compound & symmetry & case & theory & remark & calculated smallest direct gap [eV] & experiment \\
\hline
InGaMgO4 & R3m & - & PW91 & - & 2.306 & - \\
monoclinic NbAlO$_4$ & - & - & DFT (PBE) & - & 3.874 & - \\
Sn$_2$CdMgO$_6$ & R3, #146 & - & DFT (PBE) & - & 1.734 & - \\
AlCl3 (aluminum chloride) & C2/m & 1 GPa & GW (G₀W₀@PBE) & - & 7.809 & - \\
GaAlIn2O6 & R3 & biaxially strained by +2.4% in the (0001) plane, cell otherwise fixed & HSE06@PBE & - & 3.183 & - \\
hexagonal Ge$_2$Sb$_2$Te$_5$ & P-3m1, #164 & - & DFT-LDA & doubtful: the gap is so narrow that the bands may be crossed or inverted & 0.066 & optical gap 0.5 eV (hexagonal) \\
Mo$_2$AlNaO$_8$ & P-3m1, #164 & at 1.5 GPa & GLLB-SC & - & 6.084 & Mo2AlNaO8 (monoclinic, C2/c) at ambient pressure: optical gap 4.5 eV (ceramic, diffuse reflectance) \\
beta-CsCl & - & -1% uniaxial strain along [110] & r2SCAN meta-GGA & - & 5.576 & unstrained CsCl (Pm-3m): band gap 8.3 eV \\
cadmium sulfate & #82 & - & TPSS & - & 4.241 & - \\
CdPb$_3$SSe$_3$ & R3m, #160 & +2% biaxial strain in the (0001) plane, other dimensions held & DFT (PBEsol) & - & 0.381 & - \\
ZnSiO$_3$ & C2/m, #12 & +2% uniaxial strain along [010] & PBE0@PBE & - & 5.362 & - \\
LaYSi$_2$O$_7$ & C2, #5 & - & HSE06@PBE & - & 6.754 & - \\